First-principles data

Calculations on Ag5AsSe4Cl2 [Amm2] with r2SCAN+rVV10 yield an energy above hull of 11 meV/atom, a cohesive energy of 2.99 eV/atom and a density of 5.90 g/cm³.
With r²SCAN, we obtain for Pd5PtSn2 [Pbam] a unscreened plasma energy of free electrons of 1.57 eV, a least unscreened plasma energy over polarisations of 1.52 eV, a lowest plasmon of 21.35 eV, a plasmonic quality −ε1/ε2 at 633 nm of 0.19, a sunlight absorbed by an opaque piece of 35 % and a daylight through a 10 nm film of 14 %.
With r2SCAN+U, we obtain for Mn5Cr(PO4)6 [P1] a volume of 12 Å³ per atom.
Calculations on YPt2Al2 [I4/mmm] with r²SCAN yield a states at the Fermi level of 0.50 per eV per atom.
Calculations on BiNiO3 [R3] with r2SCAN+U shifted to the HSE06 gap yield a refractive index at 589 nm (across c) of 4.24 and a refractive index at 589 nm (along c) of 3.23.
With r²SCAN, we obtain for ThAm2O6 [P-3m1] a mean Bader basin volume (Th) of 16.8 Å³, a mean Bader basin volume (Am) of 15.3 Å³ and a mean Bader basin volume (O) of 12.5 Å³.
Calculations on barium nonahydridorhenate [Cmcm] with r²SCAN yield a shear modulus of 17.3 GPa, a Young's modulus of 44.2 GPa, a Poisson ratio of 0.28, a density of 4.88 g/cm³, a hydrostatic bulk modulus of 33.0 GPa and a universal anisotropy index of 0.18. Experimentally, BaReH9 (P63/mmc) has a density of 4.86 g/cm³ and a bulk modulus of 23.9 GPa (powder, X-ray diffraction in a diamond anvil cell to 33 GPa).
With r²SCAN, we obtain for BaMg7Al5 [Imm2] a reflectance (450 nm) of 77 %, a reflectance (550 nm) of 77 %, a reflectance (633 nm) of 77 % and a reflectance (650 nm) of 77 %.
Calculations on Mg14BiSb [P-6m2] with r²SCAN yield a reflectance (450 nm) of 83 %, a reflectance (550 nm) of 84 %, a reflectance (633 nm) of 81 % and a reflectance (650 nm) of 80 %.
With r2SCAN+rVV10, we obtain for C6H8Ag2N4O6S [P-1] an elastic constant (C44) of 6.3 GPa, an elastic constant (C55) of 15.4 GPa, an elastic constant (C66) of 10.9 GPa, an elastic constant (C14) of 2.2 GPa, an elastic constant (C15) of 4.5 GPa and an elastic constant (C16) of 7.3 GPa.
With r²SCAN, we obtain for Ni4GaGe3 [Cm] an electrons per atom (filled shells, Ge 4s) of 1.5, a band centre from the Fermi level (filled shells, Ge 4s) of -9.21 eV, an electrons per atom (filled shells, Ge 4p) of 2.8 and a band centre from the Fermi level (filled shells, Ge 4p) of -4.24 eV.
With r²SCAN, we obtain for AgMg2WO6 [P21/c] a gap slope with pressure of 4.0 meV/GPa, a calculated gap slope with log volume of -0.53 eV, a calculated least direct gap slope with log volume of -0.51 eV, a log moment slope with log volume of 0.45 and a hydrostatic bulk modulus of 131 GPa.
Calculations on Nb2Pd8Ge [Immm] with r²SCAN yield an interband ε2 (0.5 eV) of 42, an interband ε2 (0.75 eV) of 34, an interband ε2 (1 eV) of 32, an interband ε2 (1.25 eV) of 28, an interband ε2 (1.5 eV) of 25 and an interband ε2 (2 eV) of 33.
Calculations on Bi2ScCrO6 [P21/c] with HSE yield a calculated least direct gap of 3.77 eV and a calculated band gap with spin-orbit coupling of 2.96 eV.
Calculations on V3Mo2Ru [P4/mmm] with r²SCAN yield an interband ε2 (3 eV) of 26 and an interband ε2 (5 eV) of 14.
With r²SCAN, we obtain for CaPdIrO6 [P-31c] a mean Bader basin volume (Ca) of 12.3 Å³, a mean Bader basin volume (Pd) of 10.9 Å³, a mean Bader basin volume (Ir) of 10.8 Å³ and a mean Bader basin volume (O) of 13.5 Å³.
With r²SCAN, we obtain for Sc4Ru7Si6 [Im-3m] an absorption of a small sphere in water (400 to 700 nm) of 11 μm²/μm³ and an absorption of a small sphere in water (700 to 1350 nm) of 5.0 μm²/μm³.
Calculations on AuTi3S6 [R-3] with r²SCAN yield a colour CIELAB (L*) of 66, a colour CIELAB (a*) of -6, a colour CIELAB (b*) of 6 and a colour CIELAB (C*) of 9.
Calculations on Mg12InGa3 [P4/mmm] with r²SCAN yield a nearest neighbours (Mg–Ga) of 3.04 Å, a nearest neighbours (Mg–Mg) of 3.05 Å and a nearest neighbours (Mg–In) of 3.08 Å.
Calculations on LaCoF5 [C2/c] with r2SCAN+U yield a mean field temperature of 37 K and a Curie Weiss temperature of -38 K.
Calculations on Y2PtAuAl4 [Amm2] with r²SCAN yield a states at Fermi level with spin-orbit coupling of 0.23 per eV per atom.
With r²SCAN, we obtain for BaLa4Ag5 [P4/mmm] a formation energy of -0.2 eV per atom.
Calculations on CeInCl4 [C2/c] with r2SCAN+U yield an energy above hull of 50 meV/atom and a density of 3.31 g/cm³.
With r²SCAN, we obtain for Ca2MnIr2 [C2/c] a volume of 21 Å³ per atom.
With r2SCAN with spin–orbit coupling, we obtain for LaZrCo10 [Pmmm] a magnetic anisotropy constant of 2.13 MJ/m³, a magnetic anisotropy energy of 0.22 meV per magnetic atom, a magnetic anisotropy field of 5.1 T, a magnetic hardness parameter of 1.56, a bound on the energy product of 219 kJ/m³ and a spin magnetisation of 1.05 T.
With r2SCAN+rVV10, we obtain for Ag2HgI3Br [Cm] an electron effective mass of 0.28 electron masses.
Calculations on NbNi4 [Imma] with r²SCAN yield a mean Bader charge (Nb) of 1.31 e and a mean Bader charge (Ni) of -0.33 e.
With r²SCAN, we obtain for Zr4IrCu [P4/mmm] a resistivity times mean free path along worst axis of 29.6 ×10⁻¹⁶ Ω m² and a spin polarisation of current of 4 %.
With r2SCAN+rVV10, we obtain for Na2NpBr6 [P42/mnm] an energy above hull of 18 meV/atom, a cohesive energy of 3.47 eV/atom, a density of 4.32 g/cm³ and a formation energy with spin-orbit coupling of -1.698 eV/atom.
With r2SCAN+rVV10, we obtain for C6H8ClN3O2 [P21/c] an electron effective mass of 23.00 electron masses.
Calculations on Rb2LiCrCl6 [P-3m1] with HSE yield a calculated least direct gap of 4.20 eV.
With r²SCAN, we obtain for LaY5Au6 [Cmmm] a formation energy of -0.9 eV per atom.